compound & symmetry & functional & result & expt. \\
\hline
LaPtGaAl$_2$ & I4mm & r2SCAN & unscreened plasma energy of free electrons 4.38 eV; least unscreened plasma energy over polarisations 3.61 eV; lowest plasmon 13.75 eV; plasmonic quality −ε1/ε2 at 633 nm 0.24; sunlight absorbed by an opaque piece 40 %; daylight through a 10 nm film 25 % & - \\
Sr$_3$Pd$_7$Si$_2$ & R$\bar{3}$m & r2SCAN & unscreened plasma energy of free electrons 3.41 eV; least unscreened plasma energy over polarisations 2.78 eV; lowest plasmon 21.22 eV; plasmonic quality −ε1/ε2 at 633 nm 0.22; sunlight absorbed by an opaque piece 41 %; daylight through a 10 nm film 33 % & - \\
Ca$_9$Sb$_3$N$_2$ & P$\bar{3}$m1 & r2SCAN+rVV10 & unscreened plasma energy of free electrons 2.24 eV; least unscreened plasma energy over polarisations 2.09 eV; lowest plasmon 12.46 eV; sunlight absorbed by an opaque piece 71 %; daylight through a 10 nm film 75 %; width of hyperbolic range 0.00 eV & - \\
Hf$_4$RuRh$_3$ & P4/mmm & r2SCAN & unscreened plasma energy of free electrons 5.80 eV; least unscreened plasma energy over polarisations 5.62 eV; lowest plasmon 12.31 eV; plasmonic quality −ε1/ε2 at 633 nm 0.18; sunlight absorbed by an opaque piece 42 %; daylight through a 10 nm film 43 % & - \\
Hf$_4$NiPt & I422 & r2SCAN & unscreened plasma energy of free electrons 2.21 eV; least unscreened plasma energy over polarisations 1.91 eV; lowest plasmon 16.11 eV; plasmonic quality −ε1/ε2 at 633 nm 0.28; sunlight absorbed by an opaque piece 36 %; daylight through a 10 nm film 23 % & - \\
palladium ditelluride (PdTe$_2$) & P$\bar{3}$m1 & r2SCAN+rVV10 & unscreened plasma energy of free electrons 5.64 eV; least unscreened plasma energy over polarisations 5.29 eV; lowest plasmon 18.69 eV; plasmonic quality −ε1/ε2 at 633 nm 1.1; sunlight absorbed by an opaque piece 25 %; daylight through a 10 nm film 21 % & plasma energy 4.5 eV (in the basal plane, 10 K, infrared reflectivity) \\
Ca$_2$Sc$_4$P$_3$O$_2$ & I4/mmm & r2SCAN & unscreened plasma energy of free electrons 2.72 eV; least unscreened plasma energy over polarisations 0.89 eV; lowest plasmon 9.43 eV; sunlight absorbed by an opaque piece 66 %; daylight through a 10 nm film 70 %; width of hyperbolic range 0.17 eV & - \\
YRu$_2$GeSi & I4mm & r2SCAN & unscreened plasma energy of free electrons 4.46 eV; least unscreened plasma energy over polarisations 3.96 eV; lowest plasmon 18.04 eV; sunlight absorbed by an opaque piece 49 %; daylight through a 10 nm film 30 %; width of hyperbolic range 0.00 eV & - \\
YMgAu$_4$Al$_2$ & R$\bar{3}$m & r2SCAN & unscreened plasma energy of free electrons 6.00 eV; least unscreened plasma energy over polarisations 5.09 eV; lowest plasmon 12.71 eV; plasmonic quality −ε1/ε2 at 633 nm 1.1; sunlight absorbed by an opaque piece 26 %; daylight through a 10 nm film 34 % & - \\
SrAu$_4$Si$_2$ & Cmmm & r2SCAN & unscreened plasma energy of free electrons 5.85 eV; least unscreened plasma energy over polarisations 5.54 eV; lowest plasmon 12.85 eV; plasmonic quality −ε1/ε2 at 633 nm 0.02; sunlight absorbed by an opaque piece 39 %; daylight through a 10 nm film 29 % & - \\
Ba$_2$Si$_3$ & Cmcm & r2SCAN & unscreened plasma energy of free electrons 3.14 eV; least unscreened plasma energy over polarisations 1.24 eV; lowest plasmon 11.38 eV; sunlight absorbed by an opaque piece 53 %; daylight through a 10 nm film 49 %; width of hyperbolic range 0.00 eV & - \\
Hf$_4$ZnGe & P4/mcc & r2SCAN & unscreened plasma energy of free electrons 3.30 eV; least unscreened plasma energy over polarisations 2.75 eV; lowest plasmon 16.97 eV; sunlight absorbed by an opaque piece 45 %; daylight through a 10 nm film 29 %; width of hyperbolic range 0.00 eV & - \\